When alpha-quartz GeO₂ (+1.5% biaxial strain in the (0001) plane) is calculated with PET-OMAD-S (machine-learned potential), the volume per atom is 13.9 Å^3/atom. In the lab, unstrained GeO2 (P3221) shows a volume of 13.53 Å³/atom (diffraction). When rhombohedral Mg₂Pb₂S₃Se in R3m, No. 160 is calculated with SOGGA, the volume per atom is 28.2 Å^3/atom. We ran DFT (LDA) on orthorhombic Al₂Ga₂PAs₃ in Pmm2, No. 25 and found that its volume per atom is 21.8 Å^3/atom. When Ga2Al2As2PSb in P2 is calculated with HISS, the volume per atom is 23.4 Å^3/atom. When orthorhombic LaAg₄In in Cmmm, No. 65 is calculated with r²SCAN+SOC, the volume per atom is 21.9 Å^3/atom. When monoclinic KRbTl₂O₂ in Cm, No. 8 (-0.8% biaxial strain in the (010) plane) is calculated with DFT-PBEsol, the volume per atom is 23.8 Å^3/atom. We ran DFT (r2SCAN) on orthorhombic TiW₃ in Immm, No. 71 and found that its volume per atom is 15.8 Å^3/atom. When monoclinic Ga₂InNSb₂ in Cm, No. 8 is calculated with HSEsol+SOC, the volume per atom is 22.7 Å^3/atom. We ran SevenNet-0 (machine-learned potential) on cubic V₄Co₄SiGe₃ in P4̄3m, No. 215 (at 8 GPa) and found that its volume per atom is 13.4 Å^3/atom. When 2H-AlP (at 6 GPa) is calculated with DFT (r2SCAN), the volume per atom is 19.3 Å^3/atom. When Ca2VNi2 in C2/m is calculated with DFT-PBEsol, the volume per atom is 18.9 Å^3/atom. When YMn2Pb2 in I4/mmm is calculated with PET-OMat-S (machine-learned potential) (remark: not the ground state), the volume per atom is 23.6 Å^3/atom.